First-principles data

| Compound | Space group | Case | Theory | Remark | Theoretical bandgap energy [eV] | experiment |
|---|---|---|---|---|---|---|
| monoclinic SnGe2Se6 | C2/m | - | r²SCAN+rVV10 | doubtful: it relaxed to a cell whose proportions differ from the given one's by over 8% | 0.00 | - |
| tetragonal Pb2FrF5 | I4/mmm | - | HSE06 | - | 4.86 | - |
| montroydite (HgO) | Pnma | -1% biaxial strain in the (001) plane | r²SCAN | - | 1.63 | unstrained HgO (Pnma): band gap 1.9 eV (powder) |
| cubic ZnSc3O | Pm-3m | - | vdW-DF-C09 | - | 0.00 | - |